As measured, Rh2Sn (Pnma) has a volume of 15.94 Å³/atom (diffraction). At the r2SCAN level, Rh2Sn in Pnma, no. 62 shows a mean atomic volume of 15.7 Å³/atom. According to r2SCAN, AgAu3In in P21/m has a mean atomic volume of 18.2 Å³/atom. At the r2SCAN+rVV10 level, Tl3Bi in P6_3/mmc, no. 194 shows a mean atomic volume of 30.7 Å³/atom. According to r2SCAN, LuFeB4 in Pbam, no. 55 has a mean atomic volume of 9.1 Å³/atom. According to r2SCAN, Ti5CO2N2 in R-3m has a mean atomic volume of 9.8 Å³/atom. According to r2SCAN, AgIn3As2S2 in P-4m2, no. 115 has a mean atomic volume of 26.5 Å³/atom. Measurements on Zr3N4 (I-43d) find a volume of 10.94 Å³/atom (diffraction). According to HSE06, o-trizirconium tetranitride has a mean atomic volume of 12.3 Å³/atom. According to r2SCAN, La12Co5In in Immm, no. 71 has a mean atomic volume of 28.6 Å³/atom. According to r2SCAN+rVV10, Ho3O4Cl in Cmcm, no. 63 has a mean atomic volume of 16.4 Å³/atom. At the r2SCAN level, CaRu3B2 in P6/mmm, no. 191 shows a mean atomic volume of 13.2 Å³/atom. At the r2SCAN level, MnIr2Ga4 in R-3m shows a mean atomic volume of 15.2 Å³/atom. According to r2SCAN, Hf3Se in Cmcm, no. 63 has a mean atomic volume of 20.0 Å³/atom.